Simulation summary

## α-dilithium oxide
PET-OMat-S (machine-learned potential) results
cell volume per atom: 8.3 Å3/atom
observed: volume = 8.23 Å³/atom (diffraction)

## AlBN2 (space group P3m1)
MACE-MPA-0 (machine-learned potential) results
cell volume per atom: 8.3 Å3/atom